Calculated properties

crystal  symmetry  case  expt.  method  remark  result
w-BN  P63mc  -  Knoop hardness 3400 kgf/mm² (wurtzite), longitudinal speed of sound 16000 m/s, or 16 km/s (wurtzite, orientational average, inelastic X-ray scattering), transverse speed of sound 11450 m/s, or 11.45 km/s (wurtzite, orientational average, inelastic X-ray scattering), Debye temperature 1460 K (w-BN (wurtzite)); BN (cubic, F-43m): Poisson's ratio 0.12 (polycrystal, 298 K)  PET-OMat-S (machine-learned potential)  -  elastic tensor component C44 319.6 GPa; Poisson's ratio (Voigt–Reuss–Hill average) 0.113; hardness (Vickers, empirical estimate) 56.72 GPa; polycrystalline P-wave velocity 15.79 km/s; polycrystalline shear wave velocity 10.43 km/s; θ_D from the mean sound velocity 1874 K
PdCl2 (palladium(II) chloride)  #136  -  -  PBE0  -  calculated band gap E_g 0.00 eV
La2TiVS6  Fm-3m  -  -  PBEsol  -  calculated band gap E_g 0.00 eV
ZnGeN2 (zinc germanium nitride)  #46  at 15 gigapascals  -  r2SCAN  -  a-axis length 5.499 Å; b-axis length 6.330 Å; cell length c 5.157 Å; density 6.143 g/cm^3; average distance from each atom to its closest neighbor 1.815 Å; distance from zinc to the closest atom in its first coordination shell 1.883 Å
ordered Zr0.5Ti0.5O2  #119  under biaxial strain of -2% in the (001) plane  unstrained Zr0.5Ti0.5O2 (alloy, Pbcn): band gap 3.65 eV (diffuse reflectance at room temperature)  PBEsol  -  calculated band gap E_g 2.45 eV
Ta2NbSi6  #21  under biaxial strain of -1.5% in the (001) plane  -  LDA  -  electronic DOS in a window of about ±0.2 eV centered on the Fermi energy 0.384 states/eV per atom
Bi2Sb4Se6Te3  -  2D slab, isotropic in-plane strain of +1.2%  -  HSE06@PBE  -  calculated band gap E_g 1.13 eV
MgZnSn2O6  #146  (0001) biaxial strain, ε_∥ = +1.5%, ε_⊥ = 0  -  MACE-MPA-0 (machine-learned potential)  -  strain energy 6.275 meV per atom; ⟨σ_∥⟩ (tension positive) 5.488 GPa
Al3NPAs  #156  under biaxial strain of +1% in the (0001) plane  -  PBEsol  -  out-of-plane strain ε_⊥ for the (0001) orientation -0.507 %
InAl2GaSe6  -  sheet, +2.4% biaxial strain in its plane  -  PBE  doubtful  CBM depth below vacuum 5.34 eV
ordered In0.4Al0.6As  #160  under biaxial strain of +3% in the (0001) plane  -  PET-OMAD-S+D3(BJ) (machine-learned potential)  -  strain energy 17.40 meV per atom; ⟨σ_∥⟩ (tension positive) 3.685 GPa
TaNbAsP  #44  strained +2.25% in shear between [001] and [010]  -  PBEsol  doubtful  electronic DOS in a window of about ±0.2 eV centered on the Fermi energy 0.143 states/eV per atom